trimagnesium diantimonide (Mg3Sb2) in P-3m1, biaxial ε∥ = +0.5%, (11-20) plane / MS2 / volume per atom 26.0 Å³/atom [observed: unstrained Mg3Sb2 (P-3m1): volume = 26.18 Å³/atom (diffraction)]
GaB5N6 in P-62m / r2SCAN+D3(BJ) / enthalpy of formation -1.09 eV per atom
AlFe3O6 in R3 / revPBE / calculated band gap Eg 0.41 eV
lanthanum yttriate (LaYO3) in P3m1, +2.4% uniaxial deformation along [1-100], cell otherwise fixed / PBE / energy relative to the unstrained structure 5.079 meV/atom / uniaxial stress (+ tensile, − compressive) 4.658 GPa
iron ditelluride (FeTe2) in P-3m1 / PBE (remark: not the ground state) / net spin moment 0.38 Bohr magnetons per atom
Hf2O6Zr in Immm / r2SCAN / lattice constant a 3.573 Å / b 5.053 Å / c-axis length 10.72 Å / volumetric mass density 9.339 g cm⁻³ / mean nearest-neighbour distance 2.181 Å / shortest bond length from O to its first coordination sphere 2.177 Å
CuAu-type As2GaIn / LDA / lowest q = 0 optical phonon frequency ν_opt (minus sign if imaginary) 55.88 1/cm
AlAsInSb in Pmm2 / PBE / lowest q = 0 optical phonon frequency ν_opt (minus sign if imaginary) 54.48 1/cm
CHfSiV in R3m / MACE-MPA-0 (machine-learned potential) / B0 134 GPa
MoO6W in P4/mmm, at p = 6 GPa / LDA / volume per atom 13.1 Å³/atom
FeIn2O6Ru in R3, fixed Bi2RuFeO6 cell / WC (remark: doubtful) / largest local magnetic moment (spin contribution) 3.566 Bohr magnetons
CGe2O6 in C2 / PBEsol / me* 0.52 m0